{"formula": "Pd2Ta5", "sg": "I4/mmm, tetragonal", "case": "+0.8% biaxial strain in the (001) plane", "xc": "MACE-MPA-0 (machine-learned potential)", "energy relative to the unstrained cell [meV/atom]": 1.908, "mean in-plane stress, positive in tension [GPa]": 2.209}
{"formula": "HgTe", "sg": "P42/mnm, tetragonal", "case": "+0.5% biaxial strain in the (001) plane", "xc": "optPBE-vdW", "lowest optical phonon at the zone centre (negative if imaginary) [cm⁻¹]": -26.35}
{"formula": "CdZnS2", "sg": "P-4m2", "case": "-0.8% uniaxial strain along [001]", "xc": "DSH", "calculated band gap [eV]": 2.99}
{"formula": "TiPt2SSe5", "sg": "P3m1", "xc": "rVV10", "density of states within about 0.2 eV of the Fermi level [states/eV per atom]": 0.229, "shear modulus (Hill average) [GPa]": 26.66, "Young's modulus (Hill average) [GPa]": 67.17, "elastic constant C11 [GPa]": 136.7, "elastic constant C12 [GPa]": 42.82, "elastic constant C13 [GPa]": 27.47}
{"formula": "VNb3", "sg": "Cmcm, orthorhombic", "xc": "HISS", "calculated band gap [eV]": 0.00}
{"formula": "Sn2Ge5C", "sg": "Cmm2, orthorhombic", "case": "+1.6% biaxial strain in the (100) plane, other dimensions held", "xc": "r2SCAN", "density of states within about 0.2 eV of the Fermi level [states/eV per atom]": 0.116, "energy relative to the unstrained cell [meV/atom]": 6.278, "mean in-plane stress, positive in tension [GPa]": 2.672}
{"formula": "Cu2SiS3", "sg": "Cmc21, orthorhombic", "case": "-1% uniaxial strain along [100]", "xc": "HSE06", "volume [Å³ per atom]": 17.8}
{"formula": "Ni2TiP2", "sg": "I4/mmm, tetragonal", "xc": "r2SCAN", "volume [Å³ per atom]": 12.1}
{"formula": "CrHfSi2C4", "sg": "P3m1, trigonal", "xc": "r2SCAN", "largest spin moment on one atom [μB]": 1.941}
{"formula": "Sc2SbAs", "sg": "P4/mmm", "xc": "PET-OMAD-S (machine-learned potential)", "shear modulus (Hill average) [GPa]": 42.26, "Young's modulus (Hill average) [GPa]": 106.9, "highest zone-centre vibration of the computed cell [cm⁻¹]": 268.1, "energy of mixing from ScSb and ScAs in the Fm-3m structure [meV/atom]": 61.38, "Poisson's ratio (Hill average)": 0.265, "longitudinal speed of sound in a polycrystal [km/s]": 4.965}
{"formula": "ordered Cs0.25Rb0.75NaSe0.5Te0.5", "sg": "I4mm, tetragonal", "xc": "PBEsol", "static dielectric constant": 9.0}
{"formula": "AgCsO2", "sg": "C2/c, monoclinic", "case": "on the lattice of RbAgO2", "xc": "r²SCANh", "calculated smallest direct gap [eV]": 2.595}
{"formula": "Cu2CdSiSTe2Se", "sg": "Cm", "xc": "PBEsol", "remark": "without LO-TO splitting", "highest zone-center phonon [cm⁻¹]": 428}
{"formula": "InPd2Sr", "sg": "P63/mmc, hexagonal", "xc": "r2SCAN", "lattice constant a [Å]": 4.619, "lattice constant c [Å]": 10.28, "density [g/cm³]": 7.263, "mean distance to the nearest neighbour [Å]": 2.815, "shortest distance from Sr to its first shell of neighbours [Å]": 3.102, "longest distance from Sr to its first shell of neighbours [Å]": 3.703}
{"formula": "IrLiSe2", "sg": "R-3m, rhombohedral", "case": "-3% biaxial strain in the (11-20) plane", "xc": "LDA", "volume [Å³ per atom]": 16.9}
{"formula": "Ag2Nb", "sg": "P6/mmm, hexagonal", "case": "at 12 GPa", "xc": "MS0", "volume [Å³ per atom]": 15.8}
{"formula": "PdTeO3", "sg": "P21/m", "case": "+1% biaxial strain in the (001) plane, other dimensions held", "xc": "r²SCAN+rVV10", "energy relative to the unstrained cell [meV/atom]": 0.819, "mean in-plane stress, positive in tension [GPa]": 0.846}
{"formula": "Lu3LaS8", "sg": "P1, triclinic", "xc": "r2SCAN", "volume [Å³ per atom]": 22.9}
{"formula": "Au4Hf", "sg": "I4/m, tetragonal", "xc": "PBEsol", "lowest optical phonon at the zone centre (negative if imaginary) [cm⁻¹]": 78.47}
{"formula": "NiAgCu3", "sg": "Imm2", "xc": "AM05", "density of states within about 0.2 eV of the Fermi level [states/eV per atom]": 0.444}
{"formula": "MoV2N3", "sg": "R32, rhombohedral", "xc": "OFR2", "volume [Å³ per atom]": 9.0}
{"formula": "zinc-blende BeS", "sg": "F-43m", "case": "-3% biaxial strain in the (001) plane", "xc": "PBEsol", "energy relative to the unstrained cell [meV/atom]": 15.27, "mean in-plane stress, positive in tension [GPa]": -5.785}
{"formula": "HgP2", "sg": "P-3m1, trigonal", "xc": "RPA@r²SCAN", "formation energy [eV per atom]": 0.03}
{"formula": "SiC", "sg": "Imm2", "case": "-1.6% biaxial strain in the (100) plane", "experimental value": "unstrained SiC (R3m): volume 10.33 Å³/atom (diffraction)", "xc": "PET-OMat-S (machine-learned potential)", "volume [Å³ per atom]": 10.7}